Calculated properties

Crystal	Symmetry	Case	Theory	Remark	Result	observed
CsCl-type ScCu	-	-	DFT-LDA	-	average DOS within approximately ±0.4 eV of the Fermi level 0.796 states/eV per atom	-
LuIn3	Pm-3m	(111) surface, 10.4 Å film	r²SCAN	doubtful: it includes the strain energy of another functional's geometry	specific surface energy 0.68 J/m2	-
monoclinic zirconium oxide	P2$_1$/c, No. 14	-	GGA-PBEsol	-	unit-cell parameter a 5.128 Å; length of lattice vector b 5.212 Å; lattice parameter c 5.296 Å	a = 5.147, b = 5.205, c = 5.319 Å (powder XRD, on the paper's own axes)
rhombohedral gallium aluminum oxide (GaAlO$_3$)	R3c, No. 161	lead atom occupying an aluminum lattice site (Pb$_{\mathrm{Al}}$), 1 in 8	BLYP	doubtful: it includes the strain energy of another functional's geometry	substitutional energy 8.62 eV	-
2H-SiC	P63mc	Sb substituting for Si, under -0.75% of biaxial strain in the (0001) plane, 25% Sb	GGA-PBEsol	-	unit-cell parameter a 3.052 Å; lattice parameter c 5.776 Å; average distance from the impurity site to the 4 nearest atoms 2.315 Å; relative variation of the volume per atom 13.90 %	-
orthorhombic lanthanum disilicide	Fddd, No. 70	-	DFT-LDA	-	cell volume per atom 20.7 Å3/atom	-
alpha-molybdenum disilicide	-	antimony atom occupying a silicon lattice site (Sb$_{\mathrm{Si}}$), 1 in 18	GGA-PBE	-	average DOS within approximately ±0.4 eV of the Fermi level 0.164 states/eV per atom	-
tetragonal WNi intermetallic	P4/mmm, No. 123	-	PET-OMat-S (machine-learned potential)	-	ΔH$_f$ 0.07 eV atom⁻¹	-
ScSbSeTe2	R3m	sheet, 1 layer	vdW-DF-C09	doubtful	valence band maximum below the vacuum level 4.37 eV	-
CoNi4Al5	P4/m	-	GGA-PBE	without LO-TO splitting	highest phonon wavenumber at q = 0 (without LO–TO splitting) 352 cm⁻¹	-
monoclinic BiSb$_5$Se$_3$Te$_6$	Cm, No. 8	atomically thin sheet, 2 layers	DFT-LDA	-	valence band maximum below the vacuum level 5.15 eV	-
hexagonal MoSiC$_2$	P6$_3$mc, No. 186	neutral vacant carbon site (Va$_{\mathrm{C}}$) (next to 3 Mo and 1 Si), 32-atom cell	GGA-PBEsol	-	average outward movement of the atoms coordinating the defect site -0.008 Å; displacement d$_{max}$ of the most displaced host atom 0.436 Å	-
orthorhombic Fe$_5$Ni intermetallic	Cmmm, No. 65	(010) facet, 7.8 Å film	GGA-PBEsol	-	workfunction 4.97 eV	-
monoclinic Fe$_5$Co$_2$Ni$_3$ intermetallic	P2/m, No. 10	(110) facet, 8.5 Å film	EAM (force field)	-	specific surface energy 1.86 J/m2	-
A-type scandium(III) oxide(0001)	-	5.6 Å film	PET-OMat-S+D3(BJ) (machine-learned potential)	-	specific surface energy 0.82 J/m2	-
trigonal H$_2$NiO$_2$	P$\bar{3}$m1, No. 164	chromium atom occupying a nickel lattice site (Cr$_{\mathrm{Ni}}$), 1 in 9	rev-vdW-DF2	-	unit-cell parameter a 3.155 Å; lattice parameter c 4.458 Å; average distance from the impurity site to the 6 nearest atoms 2.006 Å; relative variation of the volume per atom 1.060 %	-
trigonal gallium aluminum nitride (GaAlN$_2$)	P3m1, No. 156	neutral vacant nitrogen site (Va$_{\mathrm{N}}$) (site 4 of 6), 48-atom cell	GGA-PBEsol	-	calculated widest gap in the density of states around E$_F$ 1.873 eV; calculated gap between the highest occupied and lowest unoccupied levels 0.000 eV	-
RbLiO	P63/mmc	-	DFT-LDA	-	ΔH$_f$ -1.57 eV atom⁻¹	-
tetragonal RhCuAl$_4$ intermetallic	I422, No. 97	(100) facet, 9.0 Å film	GGA-PBE	-	average DOS within approximately ±0.2 eV of the Fermi level 0.397 states/eV per atom	-
monoclinic magnesium beryllium oxide (MgBe$_3$O$_4$)	Cm, No. 8	(010) facet, 7.1 Å film	HSE06@PBE	-	calculated direct gap E$_g$,dir 5.555 eV	-
orthorhombic Ti$_2$CO$_6$	C222, No. 21	-	GGA-PBE	-	ω$_{max}$(Γ) of the simulation cell 1109 cm⁻¹	-
trigonal titanium tungsten aluminum carbide (TiWAlC)	P$\bar{3}$m1, No. 164	neutral vacant tungsten site (Va$_{\mathrm{W}}$), 32-atom cell, from the pure elements	GGA-PBE	doubtful: it includes the strain energy of another functional's geometry	defect formation energy 0.62 eV	-
Ge3N4	I-43d	neutral N vacancy, 28-atom cell	PBEsol+D3(BJ)	-	total magnetic moment per cell 0.926 μ_B; highest spin magnetic moment among all atomic sites 0.204 μ_B	-
Sb$_3$In$_2$GaSe$_6$Te$_3$	-	atomically thin sheet	DFT-LDA	doubtful: it includes the strain energy of another functional's geometry	ΔE$_{mix}$ vs. isostructural 2D SbGaSe$_2$Te and 2D SbInSe$_2$Te -1.829 meV per atom	-